[PBE] ZnO (10-10), d_slab = 5.6 Å: EA = 4.5 eV [experimental value: electron affinity 4.6 eV ((10-10) face)]
[PBE] monoclinic Ag2CO3: computed E_g (direct) = 1.190 eV